[DFT-PBE] EuSnN2 (P3m1), +1.6% biaxial strain in the (0001) plane: ε_zz (z normal to the (0001) plane) = -1.993 %
[DFT (LDA)] CoBiTe (P2/m), +2.4% uniaxial strain along [100]: density of electronic states g(E) within roughly 0.2 eV on either side of the Fermi level = 0.582 states/eV per atom
[DFT-PBEsol] Al1 Hf1 (P-6m2): density of electronic states g(E) within roughly 0.2 eV on either side of the Fermi level = 1.060 states/eV per atom, mean Fermi velocity ⟨v_F⟩ = 3.814 10⁵ m/s
[DFT-PBEsol] Co1 Fe1 (Cmmm): net spin moment = 2.19 Bohr magnetons per atom [expt.: Co1 Fe1 (Pm-3m): saturation moment per atom = 2.42 μB (ordered alloy)]
[DFT-r2SCAN] 2H-SiC (P63mc), -0.5% uniaxial strain parallel to [0001]: ⟨ε_⊥⟩ = 0.037 %
[DFT-r2SCAN] Pb3ZrSn2O9 (P4/mmm): calculated lowest direct bandgap = 3.120 eV
[DFT-PBEsol] Ga4 Na1 (I4/mmm), +1% uniaxial strain parallel to [001]: length of lattice vector a = 4.202 angstrom, mass density = 5.010 g cm⁻³, mean NN distance = 2.699 angstrom, maximum first-shell Ga–neighbour separation r_max = 2.629 angstrom, ⟨ε_⊥⟩ = -0.227 % [expt.: unstrained Ga4 Na1 (Al4Ba type, I4/mmm): a = 4.223, c = 11.19 Å]
[DFT-r2SCAN] Ca3 Co1 Ir1 O6 (C2/c): largest local spin magnetic moment μ_spin = 2.710 Bohr magnetons
[DFT-PBEsol] Ni1 Si2 Ti1 (P4/mmm), -3% isotropic strain within the (001) plane: density of electronic states g(E) within roughly 0.2 eV on either side of the Fermi level = 0.514 states/eV per atom, strain energy = 23.61 meV per atom, mean biaxial stress (tension positive) = -10.40 GPa
[LDA+U] ordered PbHf0.5Ti0.5O3 (P4/mmm), external pressure of 15 GPa: calculated E_g = 1.91 eV
[GW (G0W0@PBEsol)] rhombohedral BaTiO3 (R3m), -1% isotropic strain within the (0001) plane: calculated lowest direct bandgap = 4.583 eV [expt.: unstrained BaTiO3 (tetragonal, P4mm): smallest direct gap = 3.13 eV (single crystal, 298 K, from k^2 extrapolation, optical absorption edge)]
[DFT-PBEsol] ordered Al1.5Ga0.5O3 (Cm): calculated lowest direct bandgap = 4.072 eV [expt.: Al1.5Ga0.5O3 (alloy, R-3c): band gap = 7.88 eV (film, XPS energy-loss onset)]
[SCAN] Ag1 Cu2 Ni1 (P-3m1): mean atomic volume = 12.6 Å3/atom
[DFT-PBEsol] C2 Mg1 Nb1 (P4/mmm): E_form = 0.23 eV per atom
[PBE+D3(BJ)] Re1 S5 Se3 Ti3 (P3m1), constrained to the Mo3ReS5Se3 lattice: net spin moment = 0.04 Bohr magnetons per atom
[DFT-PBE] Mo1 Pt5 (Cm): density of electronic states g(E) within roughly 0.2 eV on either side of the Fermi level = 0.976 states/eV per atom
[DFT-r2SCAN] V2SSe3 (P-3m1): calculated E_g = 0.00 eV
[DFT-PBEsol] ordered TlIn0.5Ga0.5Se2 (I-42m): E_form = -0.51 eV per atom
[MACE-MPA-0 (machine-learned potential)] Sc5N4P (R-3m): elastic stiffness constant C44 = 119.9 GPa
[DFT (LDA)] NiAs-type CrSb (P63/mmc), at 10 GPa: length of lattice vector a = 3.791 angstrom, cell parameter along the c axis = 5.492 angstrom, mass density = 8.443 g cm⁻³, mean NN distance = 2.584 angstrom, smallest first-neighbour distance of antimony = 2.584 angstrom, maximum first-shell Sb–neighbour separation r_max = 2.584 angstrom [expt.: CrSb (NiAs type, P63/mmc) at ambient pressure: a = 4.115, c = 5.493 Å (298 K); CrSb (hexagonal, P63/mmc) at ambient pressure: density = 7.11 g/cm³ (298 K)]
[DFT-PBE] MgCu2-type BaPd2: polycrystalline P-wave velocity = 3.516 km/s, polycrystalline transverse sound velocity = 1.735 km/s, Debye temperature (elastic) = 205.3 K
[DFT-PBE] Co1 P1 Zr1 (F-43m): mean atomic volume = 15.4 Å3/atom
[DFT-PBEsol] Cd1 Pb1 Se2 (R-3m): mass density = 7.849 g cm⁻³, mean NN distance = 2.888 angstrom, length of lattice vector a = 4.156 angstrom, cell parameter along the c axis = 20.27 angstrom, avg. NN distance at the Cd site (6 neighbors) = 2.838 angstrom
[DFT-PBE] rorisite (CaFCl) (P4/nmm): E_form = -3.17 eV per atom
[DFT-PBE] Mg2Hg4S5Se (P3m1) (remark: doubtful): E_form = -0.53 eV per atom
[PBE+D3(BJ)] 3R-WS2 (R3m), -1.2% biaxial strain in the (0001) plane: conduction-band effective mass = 0.49 m₀
[DFT-r2SCAN] Pb2TiSnO6 (I4mm), +0.8% biaxial strain in the (001) plane: calculated lowest direct bandgap = 3.030 eV
[PET-OMat-S (machine-learned potential)] ordered KTa0.5Nb0.5O3 (P4/mmm), uniaxially strained by +2.4% along [001], zero transverse strain: lowest optical-branch frequency at the BZ center (negative for an imaginary mode) = -267.5 cm^-1
[PBE+D3(BJ)] rock-salt CsF (Fm-3m): ε_∞ (isotropic average) = 2.333, long-wavelength refractive index n_∞ averaged over polarisation directions = 1.528, optical birefringence (extraordinary minus ordinary) = 0.000 [expt.: electronic permittivity = 2.2, refractive index = 1.506 (cubic, single crystal, at 300 nm, 298 K)]
[DFT-PBEsol] Ge1 Pt3 Si2 Ti3 (P-62m), -1% isotropic strain within the (0001) plane: mean atomic volume = 14.8 Å3/atom
[SevenNet-l3i5 (machine-learned potential)] ordered Rb0.5K0.5MgF3 (P4/mmm): mean atomic volume = 13.7 Å3/atom
[MACE-MPA-0 (machine-learned potential)] N5 Nb1 Ti4 (I4/mmm): mean atomic volume = 9.8 Å3/atom